Relaxed structures from a DFT study of La on Al's site in MgAl2O4 (Fd-3m)

They can include metastable forms and reference structures, such as a clean host or a free molecule. Learned potentials proposed many of the starting structures, and made any amorphous part.

A periodic cell (Al23LaMg12O48, charge +2), relaxed in HSE06 with forces of up to 0.11 eV/Å left:
84
Lattice="-8.0847 -4.0424 4.0424 -4.0424 4.0424 8.0847 -4.0424 8.0847 -4.0424" pbc="T T T"
O -5.893 6.152 -1.936
Al -3.966 6.189 -1.889
O -9.939 3.977 -0.127
Al -8.03 4.041 -0.056
O -5.979 7.949 -0.116
Al -2.029 2.025 0.004
O -7.959 5.918 0.033
Al -6.062 6.063 -0.002
O -4.165 6.208 -0.036
O -3.925 1.903 0.114
O -6.146 4.178 0.114
Mg -11.177 5.003 0.946
Mg -7.046 9.133 0.947
Mg -7.05 1.009 1.019
O -3.927 0.098 1.906
O -2.14 1.905 1.911
O -7.958 4.105 1.852
Al -8.158 5.938 1.882
O -6.231 5.973 1.934
O -8.294 7.856 1.862
Al -2.033 0.003 2.011
O -10.146 1.981 1.977
Al -4.04 2.02 2.02
Al -6.048 4.037 2.028
Al -9.98 0.082 2.143
O -5.94 2.135 2.127
O -4.153 3.942 2.132
O -10.061 6.104 2.062
O -8.149 -0.1 2.163
O -12.25 3.978 2.185
Mg -5.062 -1.01 3.007
Mg -4.984 7.033 3.001
Mg -9.03 3.081 3.093
O -8.312 5.879 3.812
O -10.265 7.855 3.829
O -8.22 -1.921 3.903
O -4.155 2.135 3.925
O -5.947 3.921 3.935
O -9.96 -0.1 3.975
Al -8.08 -0.002 4.044
Al -6.05 2.015 4.036
Al -4.033 4.041 4.034
Al -10.243 5.936 3.964
O -6.2 0.098 4.112
Al -12.181 4.041 4.095
La -8.075 8.064 4.054
O -7.945 1.918 4.178
O -10.272 4.104 4.166
O -12.091 5.918 4.164
O -5.893 8.313 4.256
O -7.857 10.267 4.267
Mg -11.104 1.008 5.073
Mg -7.034 4.988 5.089
Mg -11.178 9.134 5.079
Al -6.176 -0.077 5.947
O -8.012 0.098 5.923
O -3.937 4.16 5.948
O -10.189 5.974 5.892
O -6.144 1.847 5.98
O -12.01 4.178 5.978
Al -8.087 2.014 6.073
Al -10.095 4.037 6.075
Al -12.126 6.063 6.062
O -5.981 6.24 6.142
O -12.24 7.949 6.146
O -9.996 2.135 6.183
O -8.188 3.921 6.176
O -14.059 6.153 6.23
O -7.867 8.314 6.234
Mg -5.082 3.083 7.042
Mg -9.116 -1.01 7.062
Mg -9.123 7.032 7.142
O -8.199 2.136 7.969
O -9.991 3.942 7.97
O -12.16 6.207 7.958
Al -10.104 2.02 8.083
Al -8.089 4.041 8.09
O -10.217 0.098 8.196
O -12.009 1.904 8.198
O -6.175 4.16 8.186
Al -14.013 6.187 8.156
O -10.212 1.905 9.983
Al -10.113 0.003 10.091
Al -12.12 2.025 10.094

A periodic cell (Al23LaMg12O48, charge -2, net moment 2 μB), relaxed in HSE06 with forces of up to 0.44 eV/Å left:
84
Lattice="-8.0847 -4.0424 4.0424 -4.0424 4.0424 8.0847 -4.0424 8.0847 -4.0424" pbc="T T T"
Al -6.083 8.084 -1.986
O -5.924 6.193 -1.906
Al -3.933 6.213 -1.882
O -3.737 4.392 -1.728
O -9.844 4.02 -0.18
Al -7.963 4.039 -0.123
O -6.049 7.969 -0.067
Al -2.009 2.017 -0.003
O -7.924 5.875 -0.012
Al -6.061 6.058 -0.006
O -4.201 6.248 0.005
O -3.919 1.904 0.112
O -6.075 4.149 0.055
Mg -11.222 4.822 0.901
Mg -7.101 1.021 1.004
Mg -7.142 9.096 1.071
O -8.379 7.738 1.738
O -7.903 4.058 1.753
O -3.944 0.107 1.91
O -2.146 1.911 1.918
Al -8.186 5.909 1.876
O -6.197 5.926 1.891
Al -4.04 2.02 2.02
Al -6.039 4.038 1.979
O -10.148 6.009 1.975
Al -9.984 0.152 2.14
O -10.058 2.084 2.065
O -5.933 2.128 2.123
O -4.136 3.932 2.13
O -8.12 -0.114 2.202
O -12.304 4.02 2.28
Mg -5.048 -1.022 3.058
Mg -8.981 3.268 3.143
Mg -5.124 7.063 3.107
O -8.433 5.644 3.691
O -10.385 7.738 3.745
O -8.201 -1.963 3.923
O -4.16 2.137 3.931
O -5.951 3.935 3.925
Al -10.248 5.909 3.937
O -9.922 -0.114 4.004
Al -8.08 0 4.044
Al -6.069 2.026 4.045
Al -4.045 4.043 4.044
O -6.237 0.116 4.084
La -8.067 8.076 4.057
O -7.96 1.963 4.164
Al -12.247 4.039 4.161
O -10.37 4.058 4.221
O -12.136 5.875 4.2
O -7.744 10.503 4.379
Mg -11.119 1.021 5.022
Mg -7.103 5.108 5.02
Mg -11.053 9.096 4.981
Al -6.176 -0.15 5.947
O -8.04 0.116 5.887
O -10.233 5.926 5.927
O -6.169 1.87 5.955
O -12.069 4.149 6.049
O -3.923 4.149 5.951
Al -14.11 8.084 6.041
Al -8.078 2.026 6.055
Al -10.145 4.038 6.084
Al -12.129 6.058 6.063
O -12.191 7.969 6.075
O -10.001 2.128 6.191
O -8.199 3.935 6.173
O -14.03 6.192 6.199
O -5.944 6.214 6.179
Mg -9.017 7.063 7
Mg -9.066 -1.022 7.076
Mg -5.021 2.991 7.102
O -12.119 6.248 7.923
O -8.193 2.137 7.964
O -9.994 3.932 7.987
Al -10.104 2.02 8.084
Al -8.08 4.043 8.079
O -10.214 0.107 8.18
O -12.012 1.904 8.205
O -6.173 4.149 8.2
Al -14.006 6.213 8.191
O -13.852 4.392 8.387
O -10.205 1.911 9.977
Al -12.127 2.017 10.114

A periodic cell (Al23LaMg12O48, charge -4, net moment 2 μB), relaxed in HSE06 with forces of up to 0.11 eV/Å left:
84
Lattice="-8.0847 -4.0424 4.0424 -4.0424 4.0424 8.0847 -4.0424 8.0847 -4.0424" pbc="T T T"
Al -6.093 8.092 -1.952
Al -3.919 6.23 -1.854
O -5.931 6.24 -1.845
O -3.68 4.432 -1.679
O -9.792 4.041 -0.204
Al -7.924 4.043 -0.157
Al -1.991 1.992 0.007
O -6.045 4.152 0.049
O -7.909 5.86 -0.032
Al -6.066 6.075 0.013
O -4.212 6.259 0.042
O -6.077 7.993 -0.015
O -3.921 1.906 0.105
Mg -11.253 4.714 0.871
Mg -7.12 1.012 1.005
Mg -7.193 9.094 1.211
O -7.885 4.044 1.724
O -8.462 7.66 1.65
Al -8.23 5.884 1.849
O -3.954 0.115 1.915
O -2.147 1.917 1.93
O -10.189 5.926 1.932
O -6.207 5.908 1.888
Al -4.041 2.021 2.022
Al -6.033 4.041 1.967
Al -9.981 0.15 2.141
O -10.022 2.119 2.104
O -5.935 2.128 2.11
O -4.129 3.93 2.129
O -8.111 -0.14 2.209
O -12.327 4.04 2.332
Mg -5.04 -1.02 3.086
Mg -5.205 7.093 3.133
Mg -8.972 3.34 3.153
O -8.479 5.583 3.65
O -10.477 7.657 3.658
O -8.177 -1.976 3.946
O -4.163 2.133 3.93
O -5.958 3.945 3.907
Al -10.277 5.883 3.893
O -9.914 -0.138 4.013
Al -8.088 -0.004 4.035
Al -6.093 2.04 4.029
La -8.103 8.111 4.024
O -6.263 0.128 4.056
O -7.998 1.968 4.125
Al -4.049 4.037 4.058
Al -12.281 4.041 4.201
O -10.402 4.043 4.24
O -12.157 5.858 4.217
O -7.666 10.625 4.456
Mg -10.906 9.091 4.929
Mg -11.117 1.013 5.004
Mg -7.105 5.188 5.007
Al -6.192 -0.155 5.931
O -8.067 0.13 5.859
O -6.249 1.913 5.871
O -10.233 5.907 5.917
Al -8.092 2.041 6.03
O -3.906 4.134 5.961
O -12.14 7.992 6.046
Al -14.076 8.091 6.031
Al -10.156 4.041 6.091
O -12.077 4.149 6.082
Al -12.111 6.073 6.06
O -10.011 2.129 6.188
O -8.213 3.949 6.163
O -13.972 6.237 6.195
O -5.895 6.167 6.233
Mg -9.001 7.098 6.924
Mg -9.034 -1.019 7.084
Mg -5.007 2.831 7.122
O -12.08 6.262 7.912
O -8.192 2.134 7.959
O -9.993 3.93 7.994
Al -10.099 2.02 8.084
Al -8.065 4.037 8.074
O -10.208 0.113 8.17
O -12.015 1.904 8.204
O -6.163 4.136 8.219
Al -13.975 6.234 8.209
O -13.8 4.44 8.443
O -10.194 1.915 9.977
Al -12.118 1.989 10.133

A periodic cell (Al23LaMg12O48, charge -3, net moment 1 μB), relaxed in HSE06:
84
Lattice="-8.0847 -4.0424 4.0424 -4.0424 4.0424 8.0847 -4.0424 8.0847 -4.0424" pbc="T T T"
Al -6.087 8.081 -1.985
O -5.915 6.198 -1.909
Al -3.898 6.238 -1.855
O -3.689 4.439 -1.683
O -9.823 4.038 -0.191
Al -7.943 4.045 -0.149
O -6.071 7.973 -0.064
Al -2.001 2.005 -0.003
O -6.06 4.133 0.015
O -7.917 5.876 -0.033
Al -6.057 6.051 -0.019
O -4.206 6.262 0.014
O -3.918 1.902 0.108
Mg -11.225 4.79 0.899
Mg -7.116 1.019 0.997
Mg -7.164 9.095 1.101
O -7.89 4.051 1.725
O -8.382 7.715 1.731
O -6.182 5.894 1.847
O -3.949 0.102 1.905
O -2.149 1.907 1.92
Al -8.186 5.901 1.865
Al -4.042 2.016 2.015
Al -6.032 4.032 1.951
O -10.165 5.999 1.959
O -10.02 2.125 2.103
O -5.936 2.121 2.11
O -4.132 3.925 2.122
O -8.1 -0.122 2.219
Al -9.959 0.183 2.165
O -12.314 4.038 2.301
Mg -5.053 -1.024 3.058
Mg -5.197 7.053 3.137
Mg -8.96 3.332 3.164
O -8.466 5.582 3.658
O -10.392 7.715 3.742
O -8.189 -1.974 3.935
O -4.164 2.135 3.927
O -5.961 3.945 3.907
Al -10.259 5.901 3.938
O -9.905 -0.122 4.024
Al -6.087 2.04 4.035
Al -4.057 4.041 4.046
Al -8.068 -0.01 4.056
O -6.231 0.12 4.087
O -7.982 1.959 4.141
La -8.047 8.062 4.077
Al -12.273 4.045 4.18
O -10.399 4.051 4.234
O -12.157 5.875 4.207
O -7.691 10.556 4.433
Mg -11.127 1.019 5.007
Mg -7.112 5.17 5.011
Mg -11.023 9.095 4.959
O -8.037 0.12 5.893
O -6.218 1.912 5.905
O -10.276 5.894 5.942
Al -6.163 -0.141 5.961
Al -8.088 2.04 6.037
O -3.925 4.136 5.957
Al -14.109 8.081 6.037
Al -10.172 4.032 6.091
O -12.108 4.133 6.064
Al -12.142 6.051 6.067
O -12.187 7.973 6.053
O -10.013 2.121 6.188
O -8.216 3.945 6.162
O -14.033 6.198 6.209
O -5.919 6.206 6.204
Mg -8.987 7.053 6.927
Mg -9.066 -1.024 7.071
Mg -5.006 2.904 7.118
O -12.109 6.262 7.918
O -8.197 2.135 7.959
O -10.002 3.925 7.992
Al -10.109 2.016 8.082
Al -8.078 4.041 8.067
O -10.219 0.102 8.175
O -12.016 1.902 8.205
O -6.167 4.136 8.199
Al -13.978 6.238 8.226
O -13.807 4.439 8.434
O -10.204 1.907 9.975
Al -12.127 2.005 10.122

A periodic cell (Al23LaMg12O48, charge +2), relaxed in DD-RSH-CAM:
84
Lattice="-8.0847 -4.0424 4.0424 -4.0424 4.0424 8.0847 -4.0424 8.0847 -4.0424" pbc="T T T"
O -5.893 6.154 -1.931
Al -3.969 6.192 -1.882
O -9.94 3.969 -0.127
Al -8.03 4.041 -0.056
O -5.975 7.945 -0.119
Al -2.027 2.024 0.006
O -7.959 5.914 0.037
Al -6.062 6.063 -0.002
O -4.165 6.212 -0.042
O -3.92 1.902 0.119
O -6.15 4.181 0.117
Mg -7.045 9.133 0.938
Mg -7.047 1.009 1.019
Mg -11.172 5.01 0.951
O -3.922 0.101 1.901
O -2.143 1.9 1.908
O -7.958 4.114 1.853
Al -8.155 5.935 1.873
O -6.232 5.971 1.929
O -8.3 7.851 1.884
Al -2.032 0.003 2.012
O -10.153 1.973 1.97
Al -4.04 2.02 2.02
Al -6.049 4.038 2.027
Al -9.974 0.078 2.149
O -5.937 2.14 2.13
O -4.158 3.939 2.138
O -10.054 6.112 2.069
O -8.153 -0.102 2.167
O -12.25 3.97 2.184
Mg -5.062 -1.01 3.004
Mg -4.974 7.032 3
Mg -9.035 3.075 3.088
O -8.316 5.909 3.808
O -10.243 7.85 3.823
O -8.222 -1.92 3.901
O -4.16 2.138 3.92
O -5.944 3.918 3.931
O -9.956 -0.102 3.971
Al -8.08 -0.002 4.044
Al -6.053 2.016 4.034
Al -4.034 4.041 4.035
Al -10.251 5.933 3.967
O -6.205 0.1 4.116
Al -12.181 4.041 4.094
La -8.075 8.061 4.056
O -7.943 1.917 4.18
O -10.271 4.113 4.165
O -12.086 5.913 4.165
O -5.914 8.318 4.263
O -7.855 10.237 4.269
Mg -11.104 1.009 5.076
Mg -7.032 4.979 5.092
Mg -11.187 9.134 5.08
Al -6.182 -0.073 5.941
O -8.008 0.1 5.918
O -3.933 4.163 5.945
O -10.194 5.972 5.891
O -6.149 1.848 5.975
O -12.007 4.181 5.974
Al -8.089 2.016 6.07
Al -10.097 4.038 6.074
Al -12.126 6.063 6.062
O -5.977 6.24 6.147
O -12.243 7.945 6.149
O -9.993 2.14 6.187
O -8.192 3.918 6.179
O -14.054 6.155 6.23
O -7.86 8.319 6.213
Mg -5.083 3.091 7.04
Mg -9.119 -1.01 7.062
Mg -9.125 7.031 7.151
O -8.203 2.138 7.963
O -9.986 3.94 7.965
O -12.166 6.211 7.958
Al -10.104 2.02 8.083
Al -8.088 4.041 8.09
O -10.222 0.101 8.201
O -12.005 1.902 8.204
O -6.178 4.163 8.191
Al -14.007 6.191 8.153
O -10.215 1.9 9.98
Al -10.111 0.002 10.092
Al -12.117 2.024 10.096

A periodic cell (Al23LaMg12O48, charge +2), relaxed in DD-RSH-CAM with forces of up to 0.15 eV/Å left:
84
Lattice="-8.0847 -4.0424 4.0424 -4.0424 4.0424 8.0847 -4.0424 8.0847 -4.0424" pbc="T T T"
O -5.888 6.146 -1.937
Al -3.975 6.157 -1.894
O -9.937 4.016 -0.132
Al -8.031 4.043 -0.077
O -5.977 7.939 -0.13
Al -2.019 2.012 0.036
O -7.954 5.898 -0.02
Al -6.058 6.057 -0.031
O -4.163 6.229 -0.032
O -3.917 1.901 0.129
O -6.164 4.169 0.12
Mg -7.068 9.112 0.925
Mg -7.056 1.016 1.024
Mg -11.177 5.019 0.971
Al -8.165 5.987 1.777
O -8.297 7.844 1.815
O -3.925 0.103 1.904
O -2.14 1.896 1.918
O -7.979 4.152 1.857
O -6.251 5.978 1.907
Al -2.03 -0.004 2.015
O -10.146 1.956 1.952
Al -4.043 2.021 2.019
Al -6.066 4.04 2.021
O -5.949 2.148 2.128
O -4.168 3.952 2.134
O -10.042 6.114 2.095
O -8.196 -0.089 2.155
Al -10.033 0.074 2.248
O -12.246 3.958 2.19
Mg -4.895 6.938 2.89
Mg -5.068 -0.997 3.003
Mg -9.044 3.073 3.077
O -10.226 7.858 3.847
O -8.214 -1.919 3.902
O -4.163 2.143 3.909
O -5.939 3.92 3.923
O -8.267 5.764 3.852
O -9.932 -0.111 4.033
Al -6.058 2.018 4.031
Al -4.032 4.034 4.033
Al -10.324 5.984 3.98
La -8.04 8.041 4.04
Al -8.074 0.001 4.06
O -6.226 0.109 4.104
Al -12.187 4.044 4.078
O -7.952 1.928 4.184
O -10.25 4.155 4.154
O -12.127 5.914 4.167
O -7.845 10.235 4.252
Mg -11.111 1.008 5.068
Mg -11.181 9.113 5.068
Mg -6.944 4.902 5.19
O -7.989 0.106 5.926
O -3.946 4.173 5.943
O -10.207 5.988 5.897
Al -6.146 -0.055 5.951
O -6.147 1.87 5.968
O -11.996 4.187 5.96
Al -8.092 2.013 6.078
Al -10.089 4.057 6.069
Al -12.155 6.058 6.069
O -12.258 7.932 6.139
O -10.007 2.149 6.185
O -8.197 3.915 6.199
O -14.082 6.153 6.242
O -5.981 6.247 6.174
O -7.844 8.304 6.271
Mg -9.124 -0.993 7.055
Mg -5.054 3.075 7.068
Mg -9.099 7.054 7.149
O -8.21 2.137 7.973
O -9.996 3.948 7.967
O -12.206 6.205 7.972
Al -10.105 2.029 8.083
Al -8.094 4.04 8.103
O -10.225 0.108 8.2
O -12.007 1.896 8.203
O -6.177 4.159 8.19
Al -14.053 6.271 8.153
O -13.848 4.22 8.279
O -10.224 1.916 9.974
Al -10.12 0.019 10.085
Al -12.121 2.034 10.099

A periodic cell (Al23LaMg12O48, charge +1, net moment 1 μB), relaxed in DD-RSH-CAM with forces of up to 0.28 eV/Å left:
84
Lattice="-8.0847 -4.0424 4.0424 -4.0424 4.0424 8.0847 -4.0424 8.0847 -4.0424" pbc="T T T"
O -5.891 6.162 -1.959
Al -3.97 6.289 -1.942
O -3.841 4.238 -1.726
O -9.922 3.972 -0.134
Al -8.038 4.044 -0.055
O -4.164 6.198 -0.089
O -5.984 7.932 -0.122
Al -2.032 2.028 -0.014
O -7.948 5.909 0.042
Al -6.064 6.055 -0.013
O -3.921 1.892 0.119
O -6.145 4.181 0.11
Mg -11.17 4.996 0.931
Mg -7.059 1.012 1.01
Mg -7.069 9.101 0.953
O -7.945 4.099 1.829
O -3.927 0.103 1.903
O -2.147 1.917 1.899
Al -8.154 5.937 1.913
O -6.208 5.963 1.925
O -8.295 7.858 1.884
Al -2.042 0.017 2.014
O -10.163 1.966 1.985
Al -4.036 2.023 2.023
Al -6.05 4.045 2.023
O -10.065 6.098 2.048
Al -9.884 0.078 2.084
O -5.929 2.138 2.119
O -4.148 3.939 2.13
O -8.098 -0.114 2.184
O -12.27 4.027 2.2
Mg -5.056 -1.012 3.029
Mg -4.992 7.052 3.037
Mg -9.037 3.115 3.086
O -8.327 5.811 3.806
O -10.342 7.838 3.81
O -8.233 -1.925 3.898
O -9.972 -0.093 3.923
O -4.153 2.135 3.917
O -5.928 3.912 3.926
Al -8.069 0.003 4.044
Al -6.05 2.015 4.039
Al -4.026 4.037 4.033
Al -10.239 5.939 3.953
O -6.207 0.107 4.125
Al -12.191 4.046 4.102
La -8.117 8.049 4.089
O -7.944 1.933 4.165
O -10.309 4.095 4.165
O -12.104 5.891 4.178
O -7.85 10.326 4.288
Mg -11.191 9.105 5.046
Mg -11.102 1.019 5.064
Mg -7.06 4.976 5.053
O -8.032 0.108 5.886
O -3.925 4.16 5.941
O -10.209 5.949 5.897
Al -6.178 -0.082 5.974
O -6.158 1.865 5.974
O -12.018 4.161 5.979
Al -8.087 2.019 6.061
Al -10.111 4.027 6.059
Al -12.138 6.057 6.056
O -5.965 6.237 6.125
O -12.243 7.945 6.145
Al -14.141 8.078 6.051
O -9.996 2.136 6.184
O -8.199 3.916 6.18
O -14.059 6.151 6.219
Mg -9.09 -1.015 7.069
Mg -5.062 3.087 7.063
Mg -9.22 6.935 7.214
O -12.153 6.223 7.947
O -8.21 2.142 7.96
O -9.989 3.943 7.962
Al -10.1 2.017 8.082
Al -8.089 4.031 8.085
Al -14.027 6.173 8.143
O -10.213 0.1 8.196
O -11.993 1.899 8.205
O -6.186 4.173 8.187
O -13.931 4.277 8.325
O -10.204 1.897 9.983
Al -12.101 2.006 10.098

A periodic cell (Al23LaMg12O48), relaxed in DD-RSH-CAM with forces of up to 0.19 eV/Å left:
84
Lattice="-8.0847 -4.0424 4.0424 -4.0424 4.0424 8.0847 -4.0424 8.0847 -4.0424" pbc="T T T"
Al -6.069 8.079 -2.018
O -5.91 6.155 -1.935
Al -3.961 6.175 -1.901
O -3.797 4.289 -1.787
O -9.908 3.977 -0.142
Al -8.021 4.041 -0.063
O -5.991 7.946 -0.117
Al -2.022 2.023 0.002
O -7.944 5.893 0.028
Al -6.061 6.063 -0.001
O -4.18 6.233 -0.03
O -3.921 1.897 0.125
O -6.132 4.18 0.115
Mg -11.179 4.946 0.944
Mg -7.081 9.1 0.95
Mg -7.084 1.012 1.014
O -7.941 4.104 1.822
O -8.325 7.837 1.792
O -3.93 0.102 1.909
O -2.143 1.902 1.913
Al -8.161 5.948 1.897
O -6.213 5.971 1.934
O -10.128 2.002 1.995
Al -4.04 2.02 2.02
Al -6.053 4.045 2.015
O -10.078 6.081 2.046
Al -9.996 0.09 2.128
O -5.938 2.137 2.126
O -4.151 3.937 2.13
O -8.145 -0.115 2.191
O -12.266 3.977 2.216
Mg -5.056 -1.014 3.04
Mg -4.988 7.066 3.039
Mg -9.027 3.138 3.097
O -8.327 5.811 3.796
O -10.333 7.837 3.799
O -8.218 -1.95 3.906
O -4.159 2.141 3.915
O -5.934 3.918 3.924
O -9.933 -0.115 3.979
Al -8.081 -0.002 4.042
Al -6.058 2.016 4.037
Al -4.031 4.04 4.032
Al -10.227 5.948 3.962
La -8.076 8.077 4.049
O -6.23 0.113 4.105
Al -12.187 4.041 4.103
O -7.947 1.946 4.176
O -10.302 4.104 4.182
O -12.096 5.893 4.18
O -7.839 10.345 4.285
Mg -11.109 1.012 5.04
Mg -11.175 9.101 5.042
Mg -7.067 4.984 5.056
O -8.019 0.112 5.893
O -3.925 4.163 5.935
O -10.189 5.971 5.91
Al -6.166 -0.089 5.958
O -6.151 1.871 5.972
O -12.009 4.18 5.992
Al -8.086 2.016 6.065
Al -10.108 4.045 6.07
Al -12.125 6.063 6.062
O -12.241 7.946 6.132
Al -14.142 8.079 6.054
O -9.998 2.137 6.186
O -8.199 3.918 6.189
O -14.059 6.155 6.213
O -5.972 6.212 6.151
Mg -9.083 -1.014 7.067
Mg -5.053 3.092 7.07
Mg -9.084 7.066 7.136
O -12.154 6.232 7.944
O -8.209 2.142 7.964
O -9.994 3.937 7.973
Al -10.104 2.02 8.083
Al -8.092 4.041 8.093
O -10.214 0.102 8.194
O -11.999 1.897 8.203
O -6.188 4.163 8.199
Al -14.026 6.174 8.161
O -13.912 4.289 8.326
O -10.21 1.902 9.981
Al -12.121 2.023 10.102

A periodic cell (Al23LaMg12O48, charge -1, net moment 1 μB), relaxed in DD-RSH-CAM with forces of up to 0.17 eV/Å left:
84
Lattice="-8.0847 -4.0424 4.0424 -4.0424 4.0424 8.0847 -4.0424 8.0847 -4.0424" pbc="T T T"
Al -6.073 8.073 -2.009
O -5.914 6.164 -1.927
Al -3.932 6.186 -1.885
O -3.783 4.335 -1.757
O -9.878 3.987 -0.157
Al -8 4.04 -0.085
O -6.01 7.949 -0.104
Al -2.005 2.01 0.006
O -7.935 5.883 0.008
Al -6.062 6.061 -0.002
O -4.189 6.24 -0.012
O -3.915 1.895 0.124
O -6.113 4.173 0.099
Mg -11.197 4.891 0.927
Mg -7.093 1.014 1.017
Mg -7.106 9.097 0.977
O -7.927 4.091 1.79
O -8.338 7.791 1.76
O -3.936 0.104 1.911
O -2.143 1.899 1.918
Al -8.192 5.934 1.879
O -6.211 5.959 1.922
O -10.084 2.019 2.04
Al -4.04 2.02 2.02
Al -6.05 4.051 2.006
O -10.126 6.066 1.998
Al -9.998 0.092 2.126
O -5.936 2.14 2.123
O -4.144 3.937 2.13
O -8.137 -0.125 2.197
O -12.28 3.987 2.246
Mg -5.058 -1.015 3.052
Mg -9.009 3.192 3.114
Mg -5.021 7.067 3.067
O -8.407 5.742 3.717
O -10.365 7.79 3.785
O -8.201 -1.954 3.923
O -4.164 2.146 3.918
O -5.945 3.936 3.92
Al -10.245 5.934 3.931
O -9.927 -0.125 3.986
Al -8.081 0 4.042
Al -6.073 2.032 4.036
Al -4.038 4.042 4.039
La -8.076 8.074 4.048
O -6.235 0.125 4.098
Al -12.208 4.04 4.123
O -7.96 1.954 4.164
O -10.333 4.091 4.197
O -12.116 5.882 4.189
O -7.769 10.409 4.355
Mg -11.107 1.014 5.03
Mg -7.092 5.078 5.031
Mg -11.146 9.097 5.017
O -8.026 0.125 5.888
O -6.186 1.889 5.937
O -3.917 4.147 5.946
O -10.201 5.959 5.913
Al -6.166 -0.095 5.958
O -12.025 4.173 6.011
Al -8.087 2.032 6.051
Al -10.117 4.051 6.074
Al -12.126 6.061 6.062
O -12.228 7.949 6.113
Al -14.133 8.073 6.05
O -10 2.141 6.187
O -8.203 3.936 6.178
O -14.051 6.164 6.21
O -5.927 6.191 6.197
Mg -9.072 -1.015 7.065
Mg -5.031 3.016 7.093
Mg -9.057 7.067 7.103
O -12.136 6.241 7.934
O -8.206 2.146 7.959
O -9.994 3.937 7.979
Al -10.103 2.02 8.084
Al -8.084 4.042 8.085
O -10.213 0.104 8.188
O -11.999 1.895 8.209
O -6.177 4.147 8.207
Al -14.009 6.187 8.191
O -13.88 4.336 8.341
O -10.205 1.899 9.98
Al -12.117 2.01 10.119

A periodic cell (Al23LaMg12O48, charge -3, net moment 1 μB), relaxed in DD-RSH-CAM:
84
Lattice="-8.0847 -4.0424 4.0424 -4.0424 4.0424 8.0847 -4.0424 8.0847 -4.0424" pbc="T T T"
Al -6.085 8.076 -1.991
O -5.918 6.195 -1.911
Al -3.89 6.239 -1.857
O -3.683 4.446 -1.686
O -9.831 4.027 -0.19
Al -7.954 4.043 -0.141
O -6.058 7.964 -0.079
Al -1.996 2.003 -0.003
O -6.073 4.137 0.016
O -7.918 5.87 -0.028
Al -6.058 6.048 -0.026
O -4.208 6.266 0.001
O -3.911 1.894 0.115
Mg -11.217 4.812 0.907
Mg -7.119 1.021 0.999
Mg -7.161 9.09 1.071
O -7.887 4.06 1.725
O -8.374 7.713 1.743
O -6.178 5.889 1.831
O -3.945 0.107 1.901
O -2.15 1.901 1.916
Al -8.183 5.9 1.864
Al -4.042 2.017 2.011
Al -6.033 4.034 1.95
O -10.161 6.014 1.963
O -10.019 2.127 2.104
O -5.932 2.128 2.113
O -4.135 3.922 2.12
O -8.104 -0.123 2.226
Al -9.955 0.187 2.169
O -12.313 4.028 2.292
Mg -5.055 -1.022 3.054
Mg -5.181 7.05 3.14
Mg -8.957 3.329 3.167
O -8.478 5.577 3.645
O -10.381 7.713 3.749
O -8.188 -1.967 3.936
O -4.168 2.142 3.916
O -5.954 3.938 3.9
Al -10.26 5.9 3.941
O -9.898 -0.123 4.019
Al -6.085 2.042 4.036
Al -4.056 4.042 4.043
Al -8.066 -0.004 4.057
O -6.234 0.122 4.099
La -8.042 8.058 4.082
O -7.971 1.962 4.152
Al -12.265 4.043 4.17
O -10.399 4.06 4.236
O -12.152 5.87 4.205
O -7.691 10.536 4.433
Mg -11.125 1.021 5.005
Mg -7.115 5.175 5.009
Mg -11.053 9.09 4.962
O -8.025 0.122 5.89
O -6.224 1.915 5.9
O -3.916 4.141 5.95
O -10.293 5.889 5.946
Al -6.159 -0.143 5.965
Al -8.087 2.042 6.038
Al -14.114 8.076 6.038
Al -10.173 4.034 6.091
O -12.108 4.137 6.051
Al -12.15 6.048 6.066
O -12.202 7.965 6.066
O -10.011 2.128 6.191
O -8.223 3.938 6.17
O -14.035 6.195 6.206
O -5.902 6.196 6.221
Mg -8.984 7.05 6.943
Mg -9.069 -1.022 7.069
Mg -5.008 2.922 7.116
O -12.123 6.266 7.916
O -8.208 2.142 7.956
O -10.003 3.922 7.988
Al -10.112 2.017 8.082
Al -8.081 4.042 8.067
O -10.223 0.107 8.179
O -12.009 1.895 8.213
O -6.174 4.141 8.208
Al -13.981 6.239 8.234
O -13.81 4.446 8.441
O -10.208 1.901 9.974
Al -12.126 2.003 10.128
